First-principles data

When a substitutional Be impurity at the Mg site (BeMg) in MgHgZn4Te6 in P3m1 (1 in 4) is calculated with r²SCAN, the computed maximum bandgap in the neighbourhood of the Fermi energy is 1.005 eV and the computed electronic gap between occupied and empty levels is 1.005 eV. When a neutral Ge vacancy defect (VGe) (site 7 of 10) in Ge5Si2 in Cm (42-atom cell) is calculated with HSE06 (remark: doubtful: the moment doesn't fit the electron count, so bands are partly filled on this k-mesh), the computed maximum bandgap in the neighbourhood of the Fermi energy is 0.207 eV, the computed electronic gap between occupied and empty levels is 0.000 eV, the cell spin magnetic moment is 1 Bohr magnetons and the largest atomic spin magnetic moment is 0.174 Bohr magnetons. We ran HSE06 on a substitutional Ga impurity at the Zn site (GaZn) (site 1 of 2) in ZnTe in Pmmn (1 in 12) and found that its computed maximum bandgap in the neighbourhood of the Fermi energy is 1.275 eV and its computed electronic gap between occupied and empty levels is 0.000 eV. In the lab, undoped ZnTe (F-43m) shows a band gap of 2.26 eV (bulk). We ran HSE06 on a substitutional Li impurity at the Hg site (LiHg) in CdHgZn2Se4 in Pmm2 (1 in 4) and found that its computed maximum bandgap in the neighbourhood of the Fermi energy is 1.565 eV and its computed electronic gap between occupied and empty levels is 0.000 eV. We ran MS0 on tetragonal SrTiO3 and found that its computed maximum bandgap in the neighbourhood of the Fermi energy is 2.464 eV and its computed electronic gap between occupied and empty levels is 2.464 eV. Experiment gives SrTiO3 (I4/mcm) a band gap of 3.26 eV (perovskite, single crystal, 3 K, optical absorption). We ran HSE06 on a substitutional Pd impurity at the Ga site (PdGa) in Ga2Se2Te in I41md (1 in 12) and found that its computed maximum bandgap in the neighbourhood of the Fermi energy is 1.276 eV, its computed electronic gap between occupied and empty levels is 0.545 eV, its cell spin magnetic moment is 1 Bohr magnetons and its largest atomic spin magnetic moment is 0.335 Bohr magnetons. When BaTiO3 in Amm2 is calculated with mBJ, the computed maximum bandgap in the neighbourhood of the Fermi energy is 3.030 eV and the computed electronic gap between occupied and empty levels is 3.030 eV. In the lab, BaTiO3 (P4mm) shows a band gap of 3.55 eV (polycrystal, optical band gap). We ran HSE06 on a substitutional Pb impurity at the Li site (PbLi) in Na2Li2RuO4 in C2/m (1 in 6) (remark: not the ground state; doubtful) and found that its computed maximum bandgap in the neighbourhood of the Fermi energy is 0.682 eV. When a substitutional Ca impurity at the Sr site (CaSr) in SrLu2O4 in Cmcm (1 in 4) is calculated with PBE0, the computed maximum bandgap in the neighbourhood of the Fermi energy is 5.490 eV and the computed electronic gap between occupied and empty levels is 5.490 eV. When beta-InSe in P63/mmc is calculated with HSE06+D3(BJ), the computed maximum bandgap in the neighbourhood of the Fermi energy is 1.225 eV and the computed electronic gap between occupied and empty levels is 1.225 eV. Experiment gives it a band gap of 1.34 eV (as the energy of the lowest free exciton, at 17 K, by optical absorption, on a single crystal). When In substituting for Cd (site 1 of 3) in Cd3HgSe4 in Pm (1 in 12) is calculated with r²SCAN, the computed maximum bandgap in the neighbourhood of the Fermi energy is 0.511 eV and the computed electronic gap between occupied and empty levels is 0.000 eV. When Ba substituting for La in SrLa2O4 in Cmcm (25% Ba) is calculated with HSEsol, the computed maximum bandgap in the neighbourhood of the Fermi energy is 2.575 eV, the computed electronic gap between occupied and empty levels is 1.204 eV, the cell spin magnetic moment is 1 Bohr magnetons and the largest atomic spin magnetic moment is 0.544 Bohr magnetons.